KRbSeS in P3m1 by DFT (PBEsol) -> elastic constant C33 22.12 GPa, elastic constant C44 9.81 GPa, ν_VRH 0.265, longitudinal sound velocity vl (polycrystalline) 3.168 km/s, S-wave velocity of the polycrystalline material 1.791 km/s, ΘD (elastic) 184.0 K
CdLi2I4 in Cmmm by r²SCAN+D3(BJ) -> calculated VBM–CBM gap 2.6 eV
Al2ZnTa in I4/mmm by rSCAN -> mean density of states in a window of roughly ±0.2 eV centred on EF 0.374 states/eV per atom, mean Fermi speed 5.187 10⁵ m/s
HgRb4P2 in R-3m by evGW0@r²SCAN -> calculated VBM–CBM gap 1.8 eV
AlFe2Si2 in P-3m1 by r²SCAN+rVV10 -> calculated VBM–CBM gap 0.0 eV
CuAg in P4/mmm by DFT (r2SCAN) -> mean density of states in a window of roughly ±0.2 eV centred on EF 0.280 states/eV per atom, mean Fermi speed 10.39 10⁵ m/s
PdFe4Ta in F-43m by DFT (r2SCAN) -> minimum optical phonon frequency ω_min at the Γ point (imaginary modes negative) 131.9 cm-1
hexagonal CoMnGe in P63/mmc by DFT (PBEsol) -> mean density of states in a window of roughly ±0.2 eV centred on EF 0.759 states/eV per atom, spin polarisation of the electronic states near the Fermi level -7.34 %, largest local magnetic moment (spin contribution) 2.451 μB [observed: ordered moment 2.4 μB (hexagonal Ni2In-type, for Mn, NMR)]
Pb4MgSSe4 in R3m by DFT (PBEsol) -> effective mass of electrons 0.64 m_e
C40 VSi2 in P6222, +2.4% uniaxial strain along [11-20] by WC -> calculated VBM–CBM gap 0.0 eV [observed: unstrained VSi2 (P6222): band gap 0 eV (a metal, no gap)]
Mg2Zn3Se5 in R3m by revM06 -> calculated minimum direct energy gap 4.265 eV
V2HfSrO8 in P-3m1 by r²SCAN0 -> calculated VBM–CBM gap 5.9 eV
CaTe in P63/mmc, +0.5% uniaxial strain along [1-100] by DFT (PBEsol) -> energy relative to the unstrained structure 0.113 meV/atom, stress along the uniaxial loading direction (positive for tension) 0.257 GPa
ZnNiAs in P4/nmm by DFT (r2SCAN) -> mean density of states in a window of roughly ±0.2 eV centred on EF 0.426 states/eV per atom, orientationally averaged unscreened plasma frequency 4.877 eV, intraband plasma energy for polarisation parallel to the basal plane 5.079 eV, intraband plasma frequency ωp (E ∥ c) 4.446 eV, orientationally averaged ρλ figure of merit 11.72 10⁻¹⁶ Ω m², ρλ perpendicular to the c-axis 11.09 10⁻¹⁶ Ω m²
MoMgSe4 in P2/c by hybrid DFT (HSE06) -> calculated VBM–CBM gap 0.0 eV
Ag2Sb in C2/c by DFT (PBEsol) -> volumetric mass density 9.495 g/cm3, mean nearest-neighbour (NN) spacing 2.922 Å, lattice constant a 9.214 Å, b-axis lattice constant 4.982 Å, c-axis lattice parameter 6.878 Å, cell angle beta (conventional cell) 131.6 °